Computed values

[HSEsol] cubic TlI: calculated smallest direct gap = 2.41 eV; vs expt.: TlI (Cmcm): band gap = 2.79 eV
[DFT-LDA] CuB2O4 (I-42d, no. 122): calculated smallest direct gap = 0.49 eV; vs expt.: optical gap = 3.8 eV (onset of charge-transfer absorption; weaker crystal-field absorption at 1.35-2.5 eV)
[G0W0@r²SCAN, plus r²SCAN's shift by spin-orbit coupling] Ta3N5 (Cmcm, no. 63), with r2SCAN cell and atomic positions: calculated smallest direct gap = 2.45 eV
[HSE06+D3] Ba5Nb4O15 (P-3m1, no. 164): calculated smallest direct gap = 4.29 eV; vs expt.: smallest direct gap = 3.9 eV (powder, diffuse reflectance)
[HSEsol] gamma'-Bi2MoO6: calculated smallest direct gap = 3.72 eV
[B3LYP] IrSe2 (Pnma): calculated smallest direct gap = 1.51 eV
[an optimally tuned hybrid] half-Heusler HoNiSb, with r2SCAN cell and atomic positions (remark: 4f levels left out): calculated smallest direct gap = 1.48 eV
[r²SCAN+rVV10] 1T-TiS2: calculated smallest direct gap = 0.61 eV